Computed values

With DFT-r2SCAN, we obtain for zinc blende indium phosphide (F-43m, cubic) an electron effective mass m* of 0.07 m_e. Measurements on it find an electron mass of 0.08 m_e (300 K).
With DFT-PBE, we obtain for Cu3Au-type Pt3Sn an average volume per atom of 17 Å³/atom. Experimentally, it has a volume of 16.00 Å³/atom (diffraction).
Calculations on γ-CuTi-type TiAg (ε_biax = -1.5% in the (001) plane) with DFT-PBEsol yield an average volume per atom of 16 Å³/atom. In the lab, unstrained TiAg (P4/mmm) shows a volume of 17.17 Å³/atom (diffraction).
With DFT-PBE, we obtain for rock salt magnesium sulfide (Fm-3m, cubic) (under 10 GPa pressure) an average volume per atom of 16 Å³/atom. In experiments on MgS (Fm-3m) at ambient pressure, the volume is 17.61 Å³/atom (diffraction).